GGA-PBEsol predicts that CaBr₂ in Fm3̄m, No. 225 has a volume per atom of 29.2 A^3/atom. As measured, CaBr2 (Pnnm) has a volume of 32.74 Å³/atom (diffraction). GGA-PBEsol predicts that cooperite (PtS) has a volume per atom of 18.3 A^3/atom. Measurements on it find a volume of 18.36 Å³/atom (diffraction). GGA-PBEsol gives cubic Ag2O in Pn-3m a volume per atom of 17.3 A^3/atom. In the lab, Ag2O (Pn-3m) shows a volume of 17.98 Å³/atom (diffraction). GGA-PBE predicts that zinc-blende ZnS in F4̄3m, No. 216 (5 GPa) has a volume per atom of 19.0 A^3/atom. Experiment gives ZnS (F-43m) at ambient pressure a volume of 19.84 Å³/atom (diffraction). PET-MAD-S 1.6 (machine-learned potential) gives fluorite CdF2 in Fm-3m a volume per atom of 13.0 A^3/atom. When it is measured, the volume is 13.03 Å³/atom (diffraction). GGA-PBEsol predicts that wurtzite AlN (1.5 GPa) has a volume per atom of 10.4 A^3/atom. Measurements on AlN (P63mc) at ambient pressure find a volume of 10.43 Å³/atom (diffraction). GGA-PBE predicts that ZB InP has a volume per atom of 26.4 A^3/atom. Experiment gives it a volume of 25.27 Å³/atom (diffraction). r²SCAN predicts that half-Heusler TiCoSb (2 GPa) has a volume per atom of 16.5 A^3/atom.